Crystal, Space group, Case, experimental value, Method, Remark, V/N [Å³/atom]
monoclinic Al₃Ga₃P₂As₄, Cm, -, -, optB88-vdW, -, 22.8
bixbyite Ga₂O₃, -, -, "Ga2O3 (C2/m): volume = 10.44 Å³/atom (273 K, diffraction)", CHGNet 0.3.0 (machine-learned potential), -, 10.4
bridgmanite (MgSiO3), Pnma, +0.75% uniaxial strain along [100], unstrained MgSiO3 (Pnma): volume = 8.13 Å³/atom (diffraction), PET-MAD-S 1.6 (machine-learned potential), -, 8.2
perovskite KZnF₃, -, +1% uniaxial strain along [001], unstrained KZnF3 (Pm-3m): volume = 13.29 Å³/atom (diffraction), DFT (PBEsol), -, 13.4
orthorhombic Hf₃N₂O₃, Cmcm, at 8 GPa, -, DFT (PBE), -, 13.5
SnC3, P-4m2, -, -, DFT (PBEsol), -, 10.1
orthorhombic TiMoN₂, Pmm2, -, -, DFT (PBEsol), -, 9.6
cubic Cu₂O, Pn-3m, -, volume = 12.97 Å³/atom (diffraction), revTPSS, -, 13.0
rutile HfO2, P42/mnm, +3.6% biaxial strain in the (001) plane, unstrained HfO2 (P21/c): volume = 11.53 Å³/atom (diffraction), DFT-LDA, -, 12.8
orthorhombic ordered Ge₀.₅Si₀.₅O₂, Imm2, -, -, DFT (PBE), -, 19.2
tetragonal PbSiGe₂, P-4m2, P222 order, -, PET-OMAD-S (machine-learned potential), -, 25.9
TaWTe4, P-6m2, -, -, optB88-vdW, -, 27.3
trigonal ordered Cd₀.₂₅Hg₀.₂₅Zn₀.₅S, P3m1, -, -, Stillinger-Weber (force field), -, 22.2
hexagonal Li₃As, P6₃/mmc, -, volume = 16.27 Å³/atom (diffraction), PET-MAD-S 1.6 (machine-learned potential), -, 15.9
tetragonal ordered Ba₀.₅Sr₀.₅TiO₃, P4mm, +2.4% uniaxial strain along [100], -, RPBE, -, 13.4
Ruddlesden-Popper Sr₂ZrO₄, I4/mmm, -3% biaxial strain in the (001) plane, -, DFT (PBEsol), -, 14.6
orthorhombic W₃ReS₈, Pmm2, -1.2% uniaxial strain along [001], -, GFN1-xTB (tight binding), doubtful: it relaxed to a cell whose proportions differ from the given one's by over 8%, 17.0
Co2Ag, I4/mmm, -2.4% biaxial strain in the (001) plane, -, DFT (PBEsol), -, 12.4
orthorhombic NbRuCo, Imma, +2% biaxial strain in the (100) plane, -, PET-OMat-S (machine-learned potential), -, 14.5
BaPCl, Cc, -1% biaxial strain in the (001) plane, -, PET-OMAD-S (machine-learned potential), -, 29.4
rhombohedral MgGeN₂, R3m, +1.5% biaxial strain in the (0001) plane, -, DFT (PBE), -, 12.9
Sr2CaF6, Immm, +1.2% biaxial strain in the (001) plane, -, DFT (PBEsol), -, 15.2
rock-salt ZrN, Fm-3m, -0.75% biaxial strain in the (001) plane, unstrained ZrN (Fm-3m): volume = 11.99 Å³/atom (diffraction), AM05, -, 11.6
orthorhombic AlPS₄, I222, -, AlPS4 (P222): volume = 23.99 Å³/atom (diffraction), rev-vdW-DF2, -, 24.1
In6Te2Se3S, Cm, -, -, PBE+D3(BJ), -, 31.0
rhombohedral PtNi₃Si₄, R3, -, -, MACE-MPA-0 (machine-learned potential), -, 12.1
cubic TaP, Fm-3m, -, -, DFT (PBEsol), -, 15.8
tetragonal Pb₂AlTaO₆, P4/mmm, -, -, MACE-MPA-0+D3(BJ) (machine-learned potential), -, 12.5
orthorhombic Mg₂Pr₃NiSn₄, Cmcm, -, -, DFT (PBE), -, 26.0
cubic GdN, Fm-3m, -, volume = 15.62 Å³/atom (diffraction), DFT (PBE), -, 15.5
tetragonal RuAl₂, I4/mmm, -1% biaxial strain in the (001) plane, -, optB88-vdW, -, 14.1
tetragonal ordered MgSn₀.₅Si₀.₅As₂, I-4, -3% biaxial strain in the (110) plane, -, DFT (PBEsol), -, 24.6